{"formula": "Al2InBSb4", "sg": "No. 160", "case": "point defect Si_{B}, substitution level 1/4", "xc": "LDA", "substitutional energy [eV]": -1.41}
{"formula": "GeSe2", "sg": "Pa-3", "case": "(110) surface, 7.2 Å film", "xc": "PBEsol", "surface formation energy [J/m²]": 0.27}
{"formula": "W3Nb2", "sg": "No. 12", "case": "(110)-oriented surface, film 4.3 angstroms in thickness", "xc": "PBEsol", "mean density of states in a window of roughly ±0.2 eV centred on E_F [states/eV per atom]": 1.034}
{"formula": "ZrHf4Se9Te", "sg": "No. 156", "case": "neutral point defect V_{Se} (site 5 of 9), 45-site supercell, all Δμ = 0 relative to the elemental phases", "xc": "MACE-MPA-0 (machine-learned potential)", "remark": "doubtful: it includes the strain energy of another functional's geometry", "formation energy E_f [eV]": 2.35}
{"formula": "NiScSi", "sg": "No. 62", "case": "point defect Hf_{Sc}, doped with 25% hafnium", "xc": "PW91+SOC", "mean density of states in a window of roughly ±0.4 eV centred on E_F [states/eV per atom]": 0.553}
{"formula": "CoCu2", "sg": "P-3m1", "xc": "MEAM (force field)", "lowest ω_opt(Γ) (< 0 if imaginary) [cm-1]": 107.0}
{"formula": "Co2YGe2", "sg": "No. 139", "case": "point defect Pd_{Co}, substitution level 1/10", "xc": "PBEsol", "substitutional energy [eV]": -0.13}
{"formula": "GaInSSe", "sg": "No. 160", "case": "nanosheet, thickness of 2 layers", "xc": "HSE06@PBE", "remark": "doubtful", "ionization energy [eV]": 6.32}
{"formula": "PtS", "sg": "P42/mmc", "case": "neutral S vacancy, under -0.75% of biaxial strain in the (001) plane, 32-atom cell", "xc": "PBE0@PBE", "calculated widest DOS gap near the Fermi level E_F [eV]": 2.181, "calculated E_LUMO − E_HOMO [eV]": 2.181, "lab value": "undoped PtS (P42/mmc): optical gap = 0.8 eV (298 K)"}
{"formula": "Ti2HfBa3O9", "sg": "No. 25", "case": "neutral point defect Hf_{Ba} (site 2 of 2), 30-site supercell, all Δμ = 0 relative to the elemental phases", "xc": "PBE", "remark": "doubtful", "formation energy E_f [eV]": 2.42}
{"formula": "TiNiAl2", "sg": "I4/mmm", "case": "(100) surface, 6.5 Å film", "xc": "r²SCAN", "mean density of states in a window of roughly ±0.2 eV centred on E_F [states/eV per atom]": 0.697, "spin polarisation in the vicinity of the Fermi level [%]": 24.76, "maximum atom-resolved spin moment [Bohr magnetons]": 1.035}
{"formula": "InSbSeTe2", "sg": "No. 160", "xc": "PBE+D3(BJ)", "lowest ω_opt(Γ) (< 0 if imaginary) [cm-1]": 46.18}
{"formula": "zinc-blende silicon carbide", "xc": "PET-OMat-S (machine-learned potential)", "compression modulus [GPa]": 211, "lab value": "bulk modulus = 224 GPa (β (cubic))"}
{"formula": "AlSc2N3", "sg": "No. 12", "case": "(100)-oriented surface, film 4.6 angstroms in thickness", "xc": "LDA", "surface formation energy [J/m²]": 3.50}
{"formula": "L10 NiFe", "sg": "P4/mmm", "case": "(110) surface, 8.9 Å film", "xc": "PBE", "surface formation energy [J/m²]": 2.33}
{"formula": "anti-PbCl2-type cesium selenide", "case": "(001)-oriented surface, film 16.0 angstroms in thickness", "xc": "LDA", "ionization energy [eV]": 2.96}
{"formula": "Be4Te3Se", "sg": "No. 215", "case": "point defect As_{Te}, substitution level 1/12", "xc": "r²SCAN+D4", "remark": "doubtful: it includes the strain energy of another functional's geometry", "substitutional energy [eV]": 1.23}
{"formula": "D019 Co3Nb", "xc": "PBE", "unit-cell parameter a [Å]": 5.165, "c-axis lattice parameter [Å]": 4.145}
{"formula": "strontium cerate", "sg": "No. 156", "case": "(11-20)-oriented surface, film 9.6 angstroms in thickness", "xc": "PBE", "average nearest-neighbor distance ⟨d_NN⟩ [Å]": 2.194, "slab thickness d between the centres of the outermost atoms [Å]": 8.258, "minimum interatomic distance [Å]": 2.039}
{"formula": "SnGeSb2Te5", "sg": "No. 8", "case": "point defect Br_{Te} (site 2 of 5), substitution level 1/20", "xc": "PBEsol", "remark": "doubtful: it includes the strain energy of another functional's geometry", "substitutional energy [eV]": -0.96}
{"formula": "FeB-type hafnium monosilicide", "sg": "No. 62", "case": "neutral point defect V_{Hf}, cell size N_atoms = 32", "xc": "LAK", "mean density of states in a window of roughly ±0.4 eV centred on E_F [states/eV per atom]": 0.322}
{"formula": "rock-salt silver chloride", "sg": "No. 225", "case": "(001)-oriented surface, film 14.0 angstroms in thickness", "xc": "PBE", "calculated E_gap [eV]": 1.03, "lab value": "bulk AgCl (rock-salt, Fm-3m): band gap = 3.3 eV (indirect)"}
{"formula": "Al3Ag", "case": "slab cut parallel to the (100) plane, approximately 10 Å thick, {111} in cubic notation, with tin replacing the outermost aluminum", "xc": "LDA", "vacuum work function [eV]": 4.29}
{"formula": "SnMoS4", "sg": "Pmmn", "case": "sheet, 1 layer", "xc": "LDA", "vacuum work function [eV]": 6.10}
{"formula": "Al2Ni3Be", "sg": "No. 65", "case": "(010)-oriented surface, film 6.0 angstroms in thickness", "xc": "PBE", "mean density of states in a window of roughly ±0.2 eV centred on E_F [states/eV per atom]": 0.480}
{"formula": "zinc-blende SiGe", "sg": "No. 216", "case": "(110)-oriented surface, hydrogen-terminated film, 9.8 Å thick", "xc": "PBE", "excess energy per unit surface area vs. the bulk and free H2 molecules [J/m²]": 0.235}
{"formula": "NaInTe2", "sg": "I4/mcm", "case": "(101) surface, 5.4 Å film", "xc": "PBE0@PBE", "ionization energy [eV]": 4.99}
{"formula": "cubic perovskite strontium titanate", "case": "neutral point defect V_{Sr}, cell size N_atoms = 35", "xc": "HSE06", "calculated widest DOS gap near the Fermi level E_F [eV]": 2.845, "calculated E_LUMO − E_HOMO [eV]": 0.000, "total spin magnetic moment of the cell [Bohr magnetons]": 1.996, "maximum atom-resolved spin moment [Bohr magnetons]": 0.122, "lab value": "undoped SrTiO3 (perovskite, Pm-3m): band gap = 3.25 eV (ellipsometry)"}
{"formula": "ZrHfSi2", "sg": "No. 11", "case": "(010)-oriented surface, film 7.6 angstroms in thickness", "xc": "WC", "vacuum work function [eV]": 3.40}
{"formula": "W2VSiGe5", "sg": "No. 8", "xc": "r²SCAN", "mean density of states in a window of roughly ±0.4 eV centred on E_F [states/eV per atom]": 0.300, "mixing enthalpy with respect to C2/m VW2Si6 and C2/m VW2Ge6 [meV atom⁻¹]": 13.88}
{"formula": "SnGeBi4Te8", "sg": "No. 8", "xc": "r²SCAN+D3(BJ)", "formation enthalpy [eV/atom]": -0.22}
{"formula": "GaIn2ScO6", "sg": "No. 146", "xc": "LDA", "mixing enthalpy with respect to R3 ScIn3O6 and R3 ScGa3O6 [meV atom⁻¹]": 12.03}